Computed values

Formula; Symmetry; System; Theory; V/N [Å³/atom]; observed
InTlCl6; R-3, rhombohedral; -; LDA; 23; -
In2Al5As6Sb; R3m, rhombohedral; -; vdW-DF3-opt1; 25; -
Ta3Nb7; C2/m, monoclinic; -; r2SCAN; 18; -
TaMoS4; P-6m2, hexagonal; -; r²SCAN+D3(BJ); 19; -
Pb2Zn2S3Te; Amm2, orthorhombic; -; PBEsol; 27; -
Sr2CrF6; Cmce, orthorhombic; -; PBEsol; 15; -
C4H12Al2B12Cl12; P2_1/c, monoclinic; -; r²SCAN+D4; 15; volume 15.47 Å³/atom (100 K, diffraction)
W2B; I4/mcm, tetragonal; under an applied pressure of 6 GPa; r2SCAN; 12; W2B (I4/mcm) at ambient pressure: volume 12.26 Å³/atom (diffraction)